Computed values

revPBE run on LuCoC2 (space group Amm2) finished: cell volume per atom = 11.7 A^3/atom
revPBE+D3 run on EuSe2 (space group I4/mcm) finished: cell volume per atom = 24.5 A^3/atom
MS2 run on chalcopyrite CdSiAs2 finished: cell volume per atom = 23.4 A^3/atom
r2SCAN run on CdI2-type CoBr2 finished: cell volume per atom = 25.9 A^3/atom
r2SCANh run on antifluorite Na2S (space group Fm-3m) finished: cell volume per atom = 23.0 A^3/atom [expt.: volume = 23.39 Å³/atom (diffraction)]
r2SCAN+D4 run on MnNi (space group P4/mmm) finished: cell volume per atom = 12.4 A^3/atom [expt.: volume = 11.89 Å³/atom (diffraction)]
MS2 run on D022 NbAl3 finished: cell volume per atom = 15.8 A^3/atom
vdW-DF2 run on PrPt (space group Pnma) finished: cell volume per atom = 27.2 A^3/atom
PBE run on Ba6SbB3S12 (space group P21/c) finished: cell volume per atom = 26.4 A^3/atom [expt.: volume = 25.59 Å³/atom (293 K, diffraction)]
rev-vdW-DF2 run on spinel ZnCr2S4 (space group Fd-3m) finished: cell volume per atom = 17.6 A^3/atom [expt.: volume = 17.78 Å³/atom (diffraction)]
revTPSS run on alpha-FeP4 finished: cell volume per atom = 14.1 A^3/atom [expt.: FeP4 (C2221): volume = 14.13 Å³/atom (diffraction)]
rVV10 run on AlO(OH) (space group Pmn21) finished: cell volume per atom = 7.4 A^3/atom [expt.: volume = 7.05 Å³/atom (diffraction)]